{"formula": "TiMoC2", "sg": "R-3m", "xc": "r2SCAN", "density of states within about 0.4 eV of the Fermi level [states/eV per atom]": 0.329}
{"formula": "beta-Ti3Au", "sg": "Pm-3n", "case": "Ag substituting for Au, 25% Ag", "xc": "r2SCAN", "lattice constant a [Å]": 5.095, "mean distance from the doped site to its 12 nearest neighbours [Å]": 2.860, "change in volume per atom [%]": 0.439}
{"formula": "NbWCr2N2(100) slab", "sg": "#129", "case": "6.0 Å thick film", "xc": "PBE", "remark": "doubtful", "density of states within about 0.2 eV of the Fermi level [states/eV per atom]": 0.659}
{"formula": "CaO(110) slab", "case": "3.4 Å thick film", "measured": "CaO (Fm-3m): electron affinity 1 eV", "xc": "HSE06@PBE", "electron affinity [eV]": 1.34}
{"formula": "ordered Ga0.25Al0.75P0.5Sb0.5", "sg": "#160", "xc": "PET-OMAD-S+D3(BJ) (machine-learned potential)", "formation energy [eV per atom]": -0.17}
{"formula": "hexagonal close-packed Lu(0001) slab", "case": "10.9 Å thick film", "measured": "Lu (P63/mmc): work function 3.3 eV (experimental value quoted from Michaelson's 1977 compilation)", "xc": "PBE", "work function [eV]": 3.36}
{"formula": "NiCo2SiGe(11-20) slab", "sg": "#187", "case": "5.7 Å thick film", "xc": "vdW-DF", "density of states within about 0.2 eV of the Fermi level [states/eV per atom]": 1.217}
{"formula": "NbMoN2", "sg": "#187", "xc": "r2SCAN", "density of states within about 0.4 eV of the Fermi level [states/eV per atom]": 0.397}
{"formula": "Ag2CuAl2(001) slab", "sg": "#71", "case": "13.6 Å thick film", "xc": "PBE", "remark": "doubtful", "density of states within about 0.2 eV of the Fermi level [states/eV per atom]": 0.486}
{"formula": "Be3Cu", "sg": "#12", "xc": "PET-OMAD-S (machine-learned potential)", "shear modulus (Hill average) [GPa]": 77.41, "Young's modulus (Hill average) [GPa]": 193.4, "Poisson's ratio (Hill average)": 0.249, "longitudinal speed of sound in a polycrystal [km/s]": 7.298, "transverse speed of sound in a polycrystal [km/s]": 4.218, "elastic Debye temperature [K]": 679.3}
{"formula": "2H-ZnS(10-10) slab", "case": "10.0 Å thick film", "measured": "bulk ZnS (2H, P63mc): band gap 3.91 eV (2 K, gap at Gamma)", "xc": "WC", "theoretical smallest direct gap [eV]": 2.156}
{"formula": "GaAl2NAs2", "sg": "#44", "case": "neutral vacancy on the gallium sublattice, supercell of 30 atoms", "xc": "SCAN", "density of states within about 0.4 eV of the Fermi level [states/eV per atom]": 0.130}